DFT results

* cubic Ba6HfO8 in #225: DFT-HSE06 calculated band-gap energy 3.81 eV
* rhombohedral AgCdTiNbO6 in #146: DFT-HSE06 calculated band-gap energy 3.62 eV
* hexagonal RhBO3 in #182: DFT-HSE06 calculated band-gap energy 3.00 eV
* orthorhombic SnGeSe2 in #31: DFT-HSE06 calculated band-gap energy 0.85 eV
* monoclinic AgCuHgZnBr6 in #5: r2SCANh calculated band-gap energy 1.81 eV
* BONH2 in Cc: an optimally tuned hybrid calculated band-gap energy 9.37 eV
* MgIn2GeP4 in I-42m: DFT-HSE06 calculated band-gap energy 2.07 eV
* hexagonal CsNiO2 in #191: r2SCAN+U calculated band-gap energy 1.46 eV
* tetragonal Ge9Si in #82: r2SCANh calculated band-gap energy 0.98 eV
* orthorhombic GeSi in #62: DFT-HSE06 calculated band-gap energy 0.81 eV [experimental value: Si0.5Ge0.5 (alloy, amorphous): optical gap 1.45 eV (film, hydrogenated a-Si,Ge:H, about 50 at.% Ge, glow discharge, Tauc plot)]
* monoclinic ScSi3C3 in #12: DFT-HSE06 calculated band-gap energy 0.00 eV
* tetragonal Fe4B6O13 in #121: DFT-HSE06 calculated band-gap energy 3.56 eV
* Sn3GeS4 in R3: HSEsol calculated band-gap energy 1.68 eV [experimental value: Ge0.25Sn0.75S (Pnma): band gap 1.27 eV (nanostructure, diffuse reflectance)]
* Cs3RbPb2Si2 in P-42c: DFT-HSE06 calculated band-gap energy 1.24 eV
* Rh2Te5 in P-1: r2SCAN+rVV10 calculated band-gap energy 0.00 eV
* monoclinic CaPdO2 in #12: DFT-HSE06 calculated band-gap energy 2.67 eV
* monoclinic VMoTe2Cl6O3F7 in #6: DFT-HSE06 calculated band-gap energy 4.01 eV
* IrTeSe in Pnma: DFT-HSE06 calculated band-gap energy 0.85 eV
* Cs2La2(SeO3)(TeO3)I4 in Pm: an optimally tuned hybrid with spin-orbit coupling calculated band-gap energy 5.94 eV
* monoclinic Os8Al4Ge3Si6 in #9: DFT-HSE06 calculated band-gap energy 1.26 eV
* trigonal Re3CoO in #164: DFT-r2SCAN calculated band-gap energy 0.00 eV
* YSiHBrF3 in Cmcm: DFT-HSE06 calculated band-gap energy 3.51 eV
* monoclinic GeSbSe2F in #12: HSE06+D3 calculated band-gap energy 1.29 eV
* rhombohedral Sn7GeSe16 in #166: DFT-r2SCAN calculated band-gap energy 0.38 eV